Relaxed structures from a DFT study of interstitial Au in Ga2O3 (C2/m)

They can include metastable forms and reference structures, such as a clean host or a free molecule. Learned potentials proposed many of the starting structures, and made any amorphous part.

A periodic cell (AuGa32O48, charge -1), relaxed in r2SCAN with forces of up to 0.44 eV/Å left:
81
Lattice="7.5168 1.5199 -5.6385 -6.1282 7.5993 -0.0024 4.7396 7.5993 5.6432" pbc="T T T"
O 3.44 6.113 -5.28
Ga 5.255 3.056 -4.607
Ga 5.323 6.083 -4.6
O 7.12 3.032 -4.304
O 1.076 7.603 -4.347
Ga 8.212 4.508 -3.987
Ga 2.086 6.101 -4.001
Ga 2.03 9.137 -4.016
O 4.889 1.531 -3.476
O 4.931 4.586 -3.449
O 5.03 7.611 -3.438
Au 4.022 10.766 -3.332
O 2.635 3.06 -2.242
O 2.575 6.134 -2.237
O 8.594 7.635 -2.227
O 2.471 9.14 -2.19
O 2.246 12.237 -2.109
Ga 5.455 4.597 -1.7
Ga -0.713 6.104 -1.694
Ga -0.753 9.125 -1.713
O 0.3 7.627 -1.621
Ga 5.403 7.671 -1.64
O 0.296 4.601 -1.436
O 0.219 10.633 -1.374
Ga 5.627 10.615 -1.414
O 6.345 6.141 -1.31
O 6.456 12.244 -1.294
Ga 2.197 1.543 -1.068
Ga 2.213 4.605 -1.125
Ga 8.344 9.143 -1.058
Ga 8.256 6.141 -0.996
Ga 2.133 7.632 -1.004
Ga 2.107 10.663 -0.959
O 6.432 9.024 -0.914
O 4.107 4.623 -0.401
O -2.04 6.069 -0.389
O 10.192 9.118 -0.377
O 4.058 13.686 -0.391
O 4.039 7.681 -0.349
O -2.037 9.114 -0.347
O 4.083 10.665 -0.286
O 1.963 3.149 0.178
O 2.088 6.071 0.298
O -4.126 7.564 0.295
O 8.176 7.585 0.386
O 1.947 9.176 0.392
O 8.143 10.682 0.356
O 2.01 12.187 0.399
O -0.086 7.439 0.89
Ga -2.203 10.798 0.921
Ga 3.935 6.161 1.009
Ga -2.02 7.539 0.993
Ga 3.91 15.201 1.036
Ga 3.83 9.169 1.095
Ga 3.893 12.175 1.063
O -0.283 4.522 1.338
O -0.334 10.731 1.325
O 5.818 6.141 1.391
O 5.815 12.18 1.385
Ga 0.762 6.012 1.611
O 5.748 9.163 1.565
Ga 6.813 7.665 1.656
Ga 0.455 9.068 1.718
Ga 6.812 10.657 1.668
Ga 0.676 12.206 1.677
O 3.531 4.664 2.177
O 3.502 7.628 2.208
O 3.512 10.686 2.248
O 3.538 13.69 2.181
O -1.296 8.591 2.51
O 1.204 9.14 3.439
O 1.166 12.201 3.438
O 1.197 15.227 3.423
Ga -2.122 12.179 3.95
Ga 4.021 7.621 3.966
Ga 4.051 10.665 3.993
O -1.11 13.698 4.216
O 5.02 9.132 4.286
Ga 0.851 10.678 4.575
Ga 0.795 13.712 4.589
O 2.699 10.666 5.279

A periodic cell (AuGa32O48, atomic moments summing to 0.8 μB), relaxed in r2SCAN with forces of up to 0.12 eV/Å left:
81
Lattice="7.5168 1.5199 -5.6385 -6.1282 7.5993 -0.0024 4.7396 7.5993 5.6432" pbc="T T T"
O 3.418 6.11 -5.28
Ga 5.222 3.033 -4.61
Ga 5.273 6.09 -4.605
O 7.099 3.009 -4.36
O 1.04 7.561 -4.323
Ga 8.093 4.529 -4.055
Ga 2.078 6.077 -3.986
Ga 1.979 9.099 -4.03
O 4.877 1.495 -3.477
O 4.905 4.572 -3.462
O 4.978 7.632 -3.446
Au 3.866 10.678 -3.221
O 2.606 3.033 -2.209
O 2.558 6.089 -2.217
O 8.693 7.573 -2.22
O 2.373 9.074 -2.188
O 2.316 12.179 -2.196
Ga 5.415 4.567 -1.702
Ga -0.733 6.051 -1.699
Ga 5.378 7.605 -1.656
Ga -0.763 9.086 -1.716
O 0.252 7.575 -1.482
O 0.216 10.61 -1.465
O 0.285 4.556 -1.4
O 6.373 6.094 -1.366
Ga 5.624 10.64 -1.432
O 6.455 9.035 -1.237
O 6.453 12.248 -1.241
Ga 2.202 4.562 -1.079
Ga 8.358 9.099 -1.073
Ga 2.183 1.525 -1.043
Ga 8.284 6.097 -1.028
Ga 2.132 7.572 -1.004
Ga 2.065 10.617 -0.952
O 4.094 4.581 -0.385
O -2.056 6.068 -0.385
O 4.047 7.627 -0.356
O 10.19 9.109 -0.383
O 4.067 13.664 -0.385
O -2.043 9.114 -0.332
O 4.089 10.631 -0.309
O 1.983 3.077 0.283
O 2.067 6.038 0.328
O -4.144 7.569 0.3
O 8.122 10.642 0.346
O 2.045 12.18 0.334
O 8.151 7.582 0.35
O 1.967 9.124 0.373
Ga 3.941 6.101 1.026
Ga -2.075 7.54 0.975
Ga -2.072 10.715 0.965
Ga 3.916 12.146 1.035
Ga 3.881 15.169 1.03
O -0.164 7.473 1.143
Ga 3.856 9.128 1.064
O -0.17 10.777 1.168
O -0.342 4.558 1.337
O 5.836 6.132 1.377
O 5.786 9.148 1.415
O 5.81 12.156 1.418
Ga 0.757 6.004 1.645
Ga 6.821 7.654 1.663
Ga 0.522 9.122 1.68
Ga 6.818 10.644 1.688
Ga 0.755 12.247 1.669
O 3.607 4.557 2.181
O 3.523 7.595 2.195
O 3.503 10.65 2.214
O 3.508 13.651 2.179
O -1.527 9.104 2.28
O 1.123 9.123 3.428
O 1.171 12.187 3.44
O 1.192 15.223 3.427
Ga 4.017 7.612 3.962
Ga 4.018 10.642 3.968
Ga -2.108 12.181 3.968
O 5.02 9.126 4.236
O -1.109 13.698 4.23
Ga 0.838 10.663 4.583
Ga 0.791 13.701 4.584
O 2.677 10.646 5.267

A periodic cell (AuGa32O48, charge +3), relaxed in r2SCAN with forces of up to 0.13 eV/Å left:
81
Lattice="7.5168 1.5199 -5.6385 -6.1282 7.5993 -0.0024 4.7396 7.5993 5.6432" pbc="T T T"
O 3.415 6.102 -5.326
Ga 5.179 2.991 -4.647
Ga 5.208 6.119 -4.592
O 7.053 2.921 -4.302
O 1.032 7.559 -4.29
Ga 7.812 4.524 -4.06
Ga 2.059 6.058 -4.058
Ga 2.018 9.068 -3.981
O 4.765 1.487 -3.485
O 4.867 4.54 -3.492
O 4.897 7.63 -3.429
Au 3.902 11.292 -2.703
O 2.561 6.122 -2.278
O 8.753 7.474 -2.254
O 2.4 9.17 -2.176
O 2.163 12.111 -2.197
O 2.517 3.045 -1.969
Ga 5.33 4.585 -1.719
Ga -0.723 6.056 -1.672
Ga 5.391 7.641 -1.67
Ga -0.825 9.046 -1.742
O 0.302 4.539 -1.375
O 6.348 6.079 -1.406
O 0.259 7.591 -1.422
O 6.548 9.037 -1.397
O 0.077 10.605 -1.401
O 6.562 12.206 -1.39
Ga 8.43 9.008 -1.159
Ga 2.196 4.706 -1.094
Ga 2.167 7.617 -1.072
Ga 8.245 6.088 -1.003
Ga 2.17 1.445 -0.917
Ga 1.858 10.559 -0.883
Ga 6.047 10.615 -0.669
O 4.171 10.785 -0.675
O 4.035 4.554 -0.364
O -2.056 6.108 -0.371
O 10.188 9.088 -0.364
O 4.079 13.631 -0.397
O 4.059 7.647 -0.348
O -2.07 9.114 -0.349
O 2.052 6.053 0.328
O 8.156 7.546 0.33
O 2.041 12.127 0.319
O -4.109 7.583 0.404
O 2.026 9.114 0.389
O 7.992 10.624 0.357
O 2.063 2.74 0.945
Ga -1.945 10.668 0.929
Ga -2.129 7.544 1.022
Ga 3.906 12.189 1.009
Ga 3.882 15.167 1.036
Ga 3.942 6.069 1.06
Ga 3.855 9.021 1.117
O -0.406 4.611 1.297
O 5.851 6.134 1.339
O -0.214 7.546 1.298
O 5.824 9.226 1.259
O -0.11 10.691 1.289
O 5.853 12.065 1.3
Ga 0.724 6.027 1.635
Ga 6.826 7.664 1.637
Ga 0.659 9.089 1.73
Ga 0.753 12.252 1.677
Ga 6.902 10.633 1.907
O 3.599 10.629 2.114
O 3.722 4.529 2.179
O 3.558 7.555 2.25
O -1.984 9.076 2.194
O 3.552 13.646 2.191
O 1.292 12.228 3.41
O 1.126 15.252 3.425
O 1.24 9.1 3.457
Ga 4.019 10.637 3.925
Ga 4.063 7.591 4.022
Ga -2.05 12.147 3.98
O 5.031 9.141 4.29
O -1.076 13.677 4.278
Ga 0.919 10.714 4.509
Ga 0.818 13.707 4.576
O 2.7 10.613 5.265

A periodic cell (AuGa64O96, charge -1), relaxed in r2SCAN with forces of up to 0.10 eV/Å left:
161
Lattice="0 -12.1589 0 10.8679 0 5.6456 -2.7772 -6.0795 11.2817" pbc="T T T"
O -0.295 -7.611 1.363
O -0.296 -4.568 1.378
O -0.313 -1.528 1.375
Ga 0.648 -12.135 1.617
Ga 0.685 -9.159 1.657
Ga 0.7 -6.095 1.659
Ga 0.692 -3.042 1.661
O 3.552 -7.547 2.188
O 3.547 -4.551 2.215
O 3.647 -1.53 2.215
Au 2.638 -10.535 2.316
O 1.156 -6.068 3.44
O 1.172 -3.031 3.429
O 1.052 -12.168 3.455
O 0.875 -9.045 3.539
Ga 4.01 -7.619 3.969
Ga 4.032 -4.582 3.982
Ga 4.066 -1.534 4.006
Ga 4.254 -10.708 4.226
O 5.027 -6.102 4.252
O 5.032 -3.073 4.283
O 5.072 -9.071 4.368
Ga 0.79 -13.691 4.604
Ga 6.973 -12.184 4.614
Ga 6.981 -9.112 4.59
Ga 6.928 -6.09 4.623
Ga 0.803 -4.546 4.579
Ga 6.931 -3.061 4.632
O 5.064 -12.307 4.7
Ga 0.745 -10.623 4.664
Ga 0.751 -7.544 4.653
O 2.682 -13.673 5.28
O 8.813 -12.187 5.298
O 8.823 -9.111 5.295
O 2.677 -7.609 5.284
O 8.825 -6.077 5.304
O 2.689 -4.561 5.278
O 8.827 -3.055 5.298
O 2.719 -10.646 5.356
O 0.632 -12.146 6.013
O 6.761 -10.629 6.031
O 6.786 -7.589 6.015
O 0.633 -6.066 6.004
O 6.764 -4.57 6.016
O 0.63 -3.036 5.976
O 6.802 -1.581 6.047
O 0.63 -9.13 6.064
Ga 2.523 -12.147 6.717
Ga 8.606 -10.638 6.715
Ga 2.519 -9.121 6.716
Ga 8.665 -7.598 6.705
Ga 2.537 -6.08 6.685
Ga 8.661 -4.567 6.697
Ga 2.528 -3.029 6.668
Ga 8.653 -1.54 6.715
O -1.697 -13.675 7.015
O -1.705 -10.634 7.048
O 10.473 -10.643 6.968
O 4.449 -6.073 6.968
O 4.434 -3.028 7.019
O 4.436 -9.117 7.06
O -1.694 -7.597 7.053
O 4.405 -12.147 7.199
Ga -0.713 -15.209 7.272
Ga 5.44 -13.668 7.318
Ga -0.708 -12.153 7.307
Ga -0.707 -9.12 7.349
Ga 5.442 -7.588 7.313
Ga -0.713 -6.061 7.304
Ga 5.428 -4.552 7.328
Ga 5.44 -10.633 7.356
O 2.148 -13.675 7.837
O 2.162 -7.596 7.845
O 2.151 -4.546 7.809
O 8.266 -12.175 7.861
O 2.147 -10.631 7.89
O 8.29 -9.105 7.869
O 8.301 -6.075 7.854
O 8.308 -3.061 7.864
O -0.187 -15.204 9.021
O 5.913 -13.694 9.099
O -0.222 -12.137 9.073
O 5.953 -10.638 9.11
O -0.227 -9.117 9.111
O 5.932 -7.581 9.081
O -0.197 -6.071 9.06
O 5.929 -4.552 9.092
Ga 2.668 -13.658 9.592
Ga 8.747 -12.174 9.628
Ga 2.661 -10.623 9.646
Ga 8.801 -9.103 9.63
Ga 2.673 -7.589 9.613
Ga 8.72 -6.046 9.635
Ga 2.637 -4.551 9.576
Ga 8.743 -3.045 9.642
O 3.679 -6.058 9.689
O 3.634 -15.193 9.865
O 9.745 -13.691 9.926
O 3.648 -12.146 9.949
O 3.668 -9.107 9.915
O 9.76 -4.553 9.919
O 9.719 -10.659 9.958
O 9.703 -7.545 9.987
Ga -0.577 -16.711 10.212
Ga -0.608 -13.664 10.171
Ga 5.589 -9.11 10.235
Ga -0.586 -7.587 10.24
Ga 5.529 -15.214 10.274
Ga 5.56 -12.169 10.25
Ga -0.593 -10.634 10.259
Ga 5.518 -6.064 10.275
O 1.333 -16.732 10.926
O 1.315 -13.632 10.883
O 7.435 -12.174 10.949
O 1.315 -10.63 10.94
O 7.471 -9.135 10.942
O 1.322 -7.627 10.905
O 7.42 -15.202 10.952
O 7.407 -6.052 10.954
O -0.821 -15.105 11.465
O 5.385 -13.67 11.641
O -0.749 -12.137 11.626
O 5.39 -10.646 11.643
O 5.454 -7.658 11.615
O -0.774 -6.129 11.571
O -0.739 -9.117 11.654
O 5.316 -4.545 11.669
Ga 1.178 -15.074 12.204
O 3.29 -6.27 12.199
Ga 7.26 -13.68 12.342
Ga 1.144 -12.119 12.32
Ga 7.266 -10.635 12.326
Ga 1.16 -9.132 12.336
Ga 7.29 -7.605 12.326
Ga 1.356 -6.158 12.285
Ga 7.193 -4.56 12.357
O 3.057 -15.143 12.575
O 3.051 -12.163 12.675
O 3.073 -9.174 12.668
O 9.136 -4.56 12.655
Ga 4.134 -7.693 12.929
Ga 3.838 -16.798 13
Ga 4.067 -13.676 12.952
Ga 4.08 -10.676 12.969
O 6.895 -15.189 13.503
O 6.883 -12.147 13.484
O 6.889 -9.119 13.495
O 6.885 -6.101 13.498
O 2.059 -17.22 13.771
O 4.548 -16.744 14.736
O 4.541 -13.671 14.724
O 4.538 -10.654 14.747
O 4.481 -7.619 14.726
Ga 7.382 -15.198 15.272
Ga 7.349 -12.14 15.256
Ga 7.37 -9.121 15.265
Ga 7.367 -6.084 15.266
O 8.375 -16.726 15.521
O 8.353 -13.655 15.497
O 8.368 -7.604 15.543
O 8.371 -10.636 15.552

A periodic cell (AuGa64O96, atomic moments summing to 0.8 μB), relaxed in r2SCAN with forces of up to 0.11 eV/Å left:
161
Lattice="0 -12.1589 0 10.8679 0 5.6456 -2.7772 -6.0795 11.2817" pbc="T T T"
O -0.334 -7.559 1.356
O -0.301 -4.555 1.384
O -0.327 -1.545 1.36
Ga 0.613 -12.16 1.615
Ga 0.587 -9.11 1.603
Ga 0.701 -6.067 1.669
Ga 0.699 -3.04 1.668
O 3.612 -7.615 2.2
O 3.552 -4.56 2.215
O 3.611 -1.501 2.2
Au 2.486 -10.588 2.428
O 1.174 -6.078 3.441
O 1.176 -3.038 3.439
O 0.966 -12.195 3.471
O 0.934 -9.077 3.471
Ga 4.027 -7.59 3.993
Ga 4.028 -4.563 3.986
Ga 4.027 -1.537 3.991
Ga 4.245 -10.647 4.215
O 5.03 -6.075 4.266
O 5.03 -3.05 4.265
O 5.079 -12.251 4.421
O 5.077 -9.04 4.407
Ga 0.77 -13.712 4.628
Ga 6.983 -12.187 4.592
Ga 6.982 -9.098 4.594
Ga 0.768 -7.562 4.634
Ga 6.935 -6.069 4.615
Ga 0.806 -4.556 4.589
Ga 6.936 -3.054 4.617
Ga 0.711 -10.641 4.692
O 2.677 -13.666 5.282
O 8.819 -12.17 5.287
O 2.715 -10.639 5.349
O 8.82 -9.111 5.288
O 2.676 -7.613 5.282
O 8.822 -6.066 5.301
O 2.69 -4.559 5.287
O 8.826 -3.052 5.302
O 0.625 -12.151 6.031
O 6.752 -10.639 6.009
O 0.625 -9.127 6.031
O 6.776 -7.579 6.013
O 0.632 -6.072 5.999
O 6.76 -4.56 6.004
O 0.632 -3.043 5.997
O 6.778 -1.545 6.013
Ga 2.52 -12.154 6.715
Ga 8.593 -10.642 6.701
Ga 2.523 -9.125 6.713
Ga 8.633 -7.578 6.702
Ga 2.527 -6.08 6.686
Ga 8.656 -4.559 6.696
Ga 2.527 -3.035 6.684
Ga 8.638 -1.54 6.701
O -1.688 -13.682 7.035
O -1.694 -10.639 7.047
O 10.469 -10.643 6.957
O -1.686 -7.596 7.038
O 4.434 -6.079 7.001
O -1.712 -4.56 7.019
O 4.434 -3.035 7.003
O 4.43 -12.15 7.072
O 4.432 -9.122 7.069
Ga -0.704 -15.21 7.308
Ga 5.436 -13.677 7.312
Ga -0.706 -12.159 7.341
Ga 5.442 -10.636 7.348
Ga -0.706 -9.119 7.342
Ga 5.435 -7.594 7.313
Ga -0.703 -6.066 7.311
Ga 5.428 -4.557 7.315
O 2.159 -13.677 7.845
O 2.157 -7.6 7.842
O 2.149 -4.557 7.827
O 8.274 -12.176 7.852
O 2.15 -10.638 7.882
O 8.284 -9.104 7.853
O 8.28 -6.063 7.857
O 8.282 -3.054 7.857
O -0.195 -15.204 9.068
O 5.923 -13.687 9.082
O -0.214 -12.155 9.103
O 5.952 -10.64 9.101
O -0.214 -9.122 9.104
O 5.925 -7.592 9.082
O -0.197 -6.071 9.073
O 5.922 -4.56 9.081
Ga 2.671 -13.672 9.606
Ga 8.757 -12.177 9.621
Ga 2.658 -10.64 9.643
Ga 8.764 -9.104 9.624
Ga 2.67 -7.61 9.605
Ga 8.742 -6.061 9.629
Ga 2.65 -4.561 9.588
Ga 8.744 -3.056 9.628
O 3.657 -15.204 9.828
O 3.657 -6.077 9.82
O 9.733 -13.704 9.937
O 3.66 -12.157 9.919
O 9.709 -10.643 9.941
O 3.661 -9.123 9.918
O 9.73 -7.571 9.943
O 9.768 -4.559 9.913
Ga -0.581 -16.715 10.233
Ga -0.583 -13.679 10.232
Ga 5.574 -12.165 10.243
Ga 5.576 -9.116 10.243
Ga -0.58 -7.596 10.235
Ga 5.547 -15.209 10.254
Ga -0.579 -10.639 10.262
Ga 5.546 -6.071 10.254
O 1.334 -16.717 10.946
O 7.43 -15.212 10.946
O 1.327 -13.663 10.91
O 7.452 -12.158 10.947
O 1.319 -10.641 10.945
O 7.455 -9.125 10.947
O 1.328 -7.617 10.91
O 7.429 -6.067 10.947
O -0.786 -15.157 11.573
O 5.427 -13.649 11.622
O 5.393 -10.64 11.644
O 5.432 -7.635 11.619
O -0.766 -6.113 11.59
O 5.353 -4.56 11.646
O -0.735 -12.159 11.654
O -0.734 -9.117 11.654
Ga 1.304 -15.132 12.263
Ga 7.285 -13.679 12.33
Ga 1.157 -12.147 12.334
Ga 7.272 -10.64 12.334
Ga 1.157 -9.131 12.336
Ga 7.288 -7.603 12.33
Ga 1.307 -6.145 12.265
Ga 7.227 -4.561 12.345
O 3.203 -15.085 12.47
O 3.214 -6.206 12.451
O 3.065 -12.145 12.668
O 3.065 -9.138 12.669
Ga 3.934 -16.725 12.954
Ga 4.139 -13.614 12.955
Ga 4.071 -10.641 12.96
Ga 4.144 -7.673 12.952
O 6.894 -15.191 13.495
O 6.906 -12.159 13.495
O 6.907 -9.121 13.497
O 6.895 -6.092 13.495
O 1.821 -16.751 13.57
O 4.485 -16.722 14.72
O 4.549 -13.654 14.734
O 4.536 -10.64 14.734
O 4.55 -7.63 14.731
Ga 7.381 -15.198 15.262
Ga 7.371 -12.155 15.27
Ga 7.376 -9.126 15.271
Ga 7.382 -6.086 15.262
O 8.378 -16.721 15.531
O 8.374 -13.674 15.542
O 8.378 -7.606 15.547
O 8.383 -10.641 15.565

A periodic cell (AuGa32O48, net moment 1 μB), relaxed in HSE06 with forces of up to 0.16 eV/Å left:
81
Lattice="7.5168 1.5199 -5.6385 -6.1282 7.5993 -0.0024 4.7396 7.5993 5.6432" pbc="T T T"
O 3.422 6.111 -5.267
Ga 5.221 3.032 -4.608
Ga 5.279 6.093 -4.602
O 7.091 3.01 -4.36
O 1.044 7.556 -4.32
Ga 8.077 4.529 -4.056
Ga 2.074 6.072 -3.984
Ga 1.966 9.099 -4.033
O 4.901 1.489 -3.476
O 4.929 4.576 -3.46
O 5.001 7.641 -3.448
Au 3.848 10.675 -3.212
O 2.583 3.03 -2.208
O 2.534 6.081 -2.213
O 8.679 7.574 -2.219
O 2.351 9.073 -2.189
O 2.298 12.177 -2.196
Ga 5.418 4.57 -1.7
Ga -0.731 6.052 -1.705
Ga 5.389 7.609 -1.656
Ga -0.754 9.087 -1.714
O 0.241 7.574 -1.457
O 0.273 4.555 -1.403
O 6.367 6.095 -1.364
O 0.205 10.614 -1.442
Ga 5.638 10.641 -1.431
O 6.459 9.04 -1.237
O 6.458 12.246 -1.246
Ga 2.191 4.556 -1.071
Ga 8.36 9.098 -1.072
Ga 2.169 1.525 -1.042
Ga 8.284 6.094 -1.032
Ga 2.132 7.572 -1.008
Ga 2.059 10.617 -0.955
O 4.095 4.57 -0.388
O -2.053 6.078 -0.389
O 4.05 7.625 -0.367
O 10.188 9.108 -0.393
O 4.07 13.661 -0.398
O -2.043 9.114 -0.337
O 4.1 10.632 -0.322
O 1.976 3.074 0.288
O 2.069 6.041 0.336
O -4.15 7.571 0.306
O 2.047 12.175 0.341
O 8.155 7.58 0.355
O 1.974 9.13 0.375
O 8.127 10.645 0.355
Ga 3.945 6.102 1.023
Ga -2.053 7.539 0.968
Ga -2.059 10.715 0.957
Ga 3.922 12.144 1.03
Ga 3.887 15.166 1.023
Ga 3.864 9.129 1.06
O -0.155 7.487 1.169
O -0.167 10.767 1.191
O -0.334 4.564 1.332
O 5.842 6.127 1.371
O 5.797 9.145 1.404
O 5.819 12.151 1.404
Ga 0.758 6.008 1.646
Ga 6.818 7.649 1.658
Ga 0.53 9.125 1.682
Ga 6.816 10.64 1.686
Ga 0.754 12.245 1.67
O 3.626 4.552 2.176
O 3.545 7.596 2.189
O 3.526 10.648 2.209
O 3.53 13.651 2.173
O -1.565 9.104 2.277
O 1.101 9.127 3.43
O 1.156 12.198 3.444
O 1.168 15.226 3.425
Ga 4.019 7.609 3.957
Ga 4.019 10.641 3.965
Ga -2.101 12.175 3.964
O 5.007 9.124 4.236
O -1.12 13.696 4.231
Ga 0.84 10.673 4.585
Ga 0.78 13.709 4.59
O 2.676 10.652 5.26

A periodic cell (AuGa32O48, charge -1), relaxed in HSE06 with forces of up to 0.16 eV/Å left:
81
Lattice="7.5168 1.5199 -5.6385 -6.1282 7.5993 -0.0024 4.7396 7.5993 5.6432" pbc="T T T"
O 3.443 6.116 -5.266
Ga 5.245 3.055 -4.597
Ga 5.329 6.083 -4.596
O 7.102 3.03 -4.325
O 1.076 7.608 -4.329
Ga 8.203 4.489 -3.978
Ga 2.079 6.106 -4.002
Ga 2.022 9.151 -4.021
O 4.907 1.522 -3.472
O 4.955 4.589 -3.444
O 5.055 7.617 -3.441
Au 4.015 10.769 -3.331
O 2.614 3.054 -2.248
O 2.545 6.129 -2.236
O 8.608 7.62 -2.22
O 2.445 9.135 -2.193
O 2.22 12.233 -2.09
Ga 5.463 4.597 -1.693
Ga -0.718 6.099 -1.699
Ga -0.751 9.12 -1.71
O 0.281 7.619 -1.565
Ga 5.408 7.665 -1.642
O 0.28 4.6 -1.433
O 0.21 10.628 -1.376
Ga 5.636 10.62 -1.408
O 6.343 6.142 -1.309
O 6.451 12.247 -1.285
Ga 2.19 1.548 -1.058
Ga 2.199 4.599 -1.126
Ga 8.354 9.134 -1.063
Ga 8.258 6.137 -0.989
Ga 2.135 7.63 -1.009
O 6.45 9.027 -0.975
Ga 2.095 10.658 -0.958
O 4.111 4.613 -0.408
O -2.039 6.077 -0.388
O 4.043 7.674 -0.36
O 10.189 9.117 -0.389
O 4.06 13.682 -0.391
O -2.034 9.104 -0.347
O 4.095 10.661 -0.297
O 1.96 3.155 0.166
O 2.096 6.071 0.306
O -4.143 7.563 0.293
O 8.179 7.585 0.392
O 1.954 9.176 0.39
O 8.146 10.68 0.361
O 2.021 12.176 0.416
Ga -2.192 10.801 0.913
Ga 3.94 6.164 1.013
O -0.067 7.442 0.958
Ga -1.99 7.532 0.987
Ga 3.913 15.199 1.034
Ga 3.836 9.17 1.085
Ga 3.905 12.17 1.056
O -0.272 4.514 1.344
O -0.317 10.738 1.316
O 5.829 6.143 1.386
O 5.825 12.181 1.38
O 5.767 9.162 1.508
Ga 0.781 5.992 1.621
Ga 6.812 7.665 1.659
Ga 0.449 9.082 1.718
Ga 6.811 10.657 1.667
Ga 0.682 12.213 1.682
O 3.563 4.661 2.175
O 3.533 7.632 2.204
O 3.543 10.681 2.243
O 3.558 13.689 2.179
O -1.354 8.668 2.474
O 1.151 9.141 3.438
O 1.143 12.21 3.445
O 1.169 15.231 3.424
Ga -2.124 12.176 3.948
Ga 4.026 7.62 3.966
Ga 4.05 10.664 3.995
O -1.126 13.694 4.229
O 5.013 9.132 4.268
Ga 0.843 10.688 4.582
Ga 0.782 13.72 4.6
O 2.689 10.671 5.267

A periodic cell (AuGa32O48, net moment 1 μB), relaxed in DD-RSH-CAM with forces of up to 0.19 eV/Å left:
81
Lattice="7.5168 1.5199 -5.6385 -6.1282 7.5993 -0.0024 4.7396 7.5993 5.6432" pbc="T T T"
O 3.429 6.113 -5.252
Ga 5.226 3.031 -4.609
Ga 5.286 6.098 -4.605
O 7.09 3.013 -4.366
O 1.048 7.554 -4.322
Ga 8.071 4.533 -4.055
Ga 2.068 6.071 -3.984
Ga 1.956 9.099 -4.04
O 4.948 1.485 -3.475
O 4.973 4.58 -3.462
O 5.038 7.646 -3.455
Au 3.809 10.668 -3.195
O 2.537 3.028 -2.208
O 2.489 6.07 -2.206
O 8.648 7.57 -2.214
O 2.287 9.061 -2.184
O 2.243 12.183 -2.186
Ga 5.426 4.574 -1.698
Ga -0.73 6.048 -1.706
Ga 5.4 7.614 -1.662
Ga -0.745 9.083 -1.71
Ga 5.651 10.647 -1.458
O 0.261 4.551 -1.4
O 6.359 6.101 -1.352
O 0.224 7.565 -1.416
O 0.188 10.614 -1.405
O 6.461 9.048 -1.255
O 6.46 12.248 -1.264
Ga 2.176 4.545 -1.06
Ga 8.357 9.095 -1.066
Ga 2.158 1.526 -1.035
Ga 8.278 6.091 -1.027
Ga 2.127 7.566 -1.013
Ga 2.043 10.614 -0.951
O 4.092 4.56 -0.397
O -2.055 6.093 -0.392
O 4.045 7.618 -0.388
O 10.18 9.105 -0.408
O 4.063 13.659 -0.413
O -2.046 9.114 -0.343
O 4.116 10.634 -0.334
O 1.977 3.073 0.289
O 2.076 6.042 0.347
O -4.156 7.572 0.302
O 8.164 7.577 0.365
O 1.994 9.137 0.382
O 8.142 10.644 0.375
O 2.056 12.167 0.356
Ga -2.039 10.715 0.945
Ga 3.952 6.101 1.015
Ga -2.032 7.544 0.957
Ga 3.882 9.132 1.042
Ga 3.934 12.137 1.018
Ga 3.893 15.162 1.015
O -0.143 7.502 1.213
O -0.156 10.759 1.233
O -0.326 4.569 1.319
O 5.852 6.121 1.363
O 5.812 9.139 1.382
O 5.831 12.151 1.382
Ga 0.758 6.009 1.647
Ga 6.814 7.644 1.657
Ga 0.559 9.129 1.688
Ga 6.81 10.638 1.683
Ga 0.759 12.245 1.677
O 3.662 4.55 2.168
O 3.589 7.597 2.177
O -1.613 9.111 2.248
O 3.571 10.643 2.199
O 3.573 13.647 2.166
O 1.068 9.132 3.445
O 1.131 15.228 3.426
O 1.133 12.211 3.454
Ga 4.02 7.608 3.952
Ga 4.019 10.638 3.965
Ga -2.096 12.177 3.959
O 4.995 9.123 4.242
O -1.129 13.697 4.239
Ga 0.837 10.683 4.595
Ga 0.773 13.721 4.6
O 2.667 10.659 5.247

A periodic cell (AuGa32O48, charge -1), relaxed in DD-RSH-CAM with forces of up to 0.22 eV/Å left:
81
Lattice="7.5168 1.5199 -5.6385 -6.1282 7.5993 -0.0024 4.7396 7.5993 5.6432" pbc="T T T"
O 3.446 6.115 -5.251
Ga 5.247 3.053 -4.596
Ga 5.336 6.082 -4.6
O 7.096 3.028 -4.343
O 1.076 7.611 -4.317
Ga 8.186 4.485 -3.966
Ga 2.072 6.11 -3.999
Ga 2.015 9.158 -4.017
O 4.94 1.515 -3.474
O 4.99 4.591 -3.45
O 5.087 7.616 -3.445
Au 3.991 10.797 -3.346
O 2.575 3.053 -2.252
O 2.502 6.125 -2.227
O 8.609 7.603 -2.209
O 2.401 9.128 -2.184
O 2.166 12.226 -2.066
Ga 5.478 4.596 -1.697
Ga -0.715 6.094 -1.703
Ga -0.749 9.114 -1.708
Ga 5.412 7.652 -1.642
O 0.261 7.613 -1.51
O 0.269 4.597 -1.426
O 0.196 10.622 -1.367
Ga 5.645 10.616 -1.417
O 6.341 6.142 -1.299
O 6.445 12.243 -1.287
Ga 2.182 1.552 -1.051
Ga 2.186 4.596 -1.119
Ga 8.359 9.121 -1.057
Ga 8.256 6.128 -0.979
Ga 2.129 7.63 -1.007
O 6.462 9.026 -1.039
Ga 2.08 10.651 -0.949
O 4.112 4.619 -0.433
O -2.039 6.085 -0.393
O 4.042 7.669 -0.375
O -2.04 9.101 -0.351
O 10.184 9.116 -0.402
O 4.061 13.679 -0.401
O 4.104 10.655 -0.307
O 1.974 3.162 0.163
O 2.104 6.073 0.32
O -4.149 7.562 0.299
O 8.184 7.583 0.399
O 1.965 9.177 0.397
O 8.157 10.676 0.374
O 2.033 12.169 0.438
Ga -2.172 10.826 0.879
Ga 3.951 6.172 1.006
O -0.06 7.442 1.031
Ga -1.969 7.519 0.979
Ga 3.917 12.164 1.048
Ga 3.92 15.195 1.027
Ga 3.848 9.174 1.073
O -0.263 4.515 1.341
O -0.305 10.743 1.309
O 5.842 6.142 1.38
O 5.835 12.183 1.371
O 5.789 9.159 1.457
Ga 0.794 5.98 1.633
Ga 6.812 7.662 1.663
Ga 0.436 9.091 1.727
Ga 6.807 10.658 1.661
Ga 0.686 12.216 1.689
O 3.613 4.663 2.163
O 3.578 7.638 2.197
O 3.584 10.677 2.236
O 3.595 13.686 2.173
O -1.417 8.728 2.431
O 1.099 9.14 3.448
O 1.134 15.233 3.431
O 1.11 12.214 3.459
Ga -2.117 12.178 3.946
Ga 4.033 7.62 3.966
Ga 4.049 10.662 3.996
O -1.134 13.694 4.244
O 5.009 9.134 4.259
Ga 0.834 10.69 4.596
Ga 0.774 13.728 4.615
O 2.679 10.675 5.255
